Simulation summary

PW91 predicts that FeYAsS in P4/nmm (spins alternating (001) planes) has a magnetic moment of 0.00 μB/atom. r2SCAN+rVV10 predicts that AgAuB2C2 in P-3m1 ((0001)-plane biaxial strain: -1%) has a calculated band gap of 0.00 eV. PBE predicts that NbZr4N5 in Immm has a density of states within about 0.2 eV of the Fermi level of 0.372 states/eV per atom. PBEsol gives 15R-carborundum (+1% strain applied along the [0001] axis) a mean transverse strain of -0.091 %. PBE predicts that ordered SnS0.4Se0.6 in R-3m (-1% strain applied along the [100] axis) has a lattice constant a of 4.197 Å, a lattice constant c of 51.86 Å, a density of 5.598 g/cm³, a mean distance to the nearest neighbour of 2.960 Å, a shortest distance from Se to its first shell of neighbours of 3.012 Å and a longest distance from Se to its first shell of neighbours of 3.019 Å. PBE gives Pd3Nb2Se8 in Pbam a volume of 24.3 Å³/atom. revPBE gives AuCu2 in P-3m1 (-3% uniaxial strain along [0001], other dimensions held) a lowest optical phonon at the zone centre (negative if imaginary) of 73.67 cm⁻¹. rev-vdW-DF2 gives Ge2Si in I-4m2 ((110)-plane biaxial strain: -2%) a hole mass (harmonic mean over directions) of 0.102 m_e, an energy relative to the unstrained cell of 7.928 meV/atom and a mean in-plane stress, positive in tension of -2.887 GPa. Stillinger-Weber (force field) gives Hg3STe2 in P3m1 (-0.75% strain applied along the [0001] axis) (remark: without LO-TO splitting) a highest zone-center phonon of 321 cm-1. HSE06@PBE predicts that K5AgS3 in P-62m ((0001)-plane biaxial strain: +1.5%) has a calculated smallest direct gap of 2.094 eV. SevenNet-0 (machine-learned potential) gives ordered Ge1.5Sn1.5N4 in P-6 a bulk modulus of 119 GPa. Measurements on Ag (Fm-3m) find a volume of 16.87 Å³/atom (diffraction). MACE-MPA-0 (machine-learned potential) gives 3C-metallic silver a volume of 18.0 Å³/atom.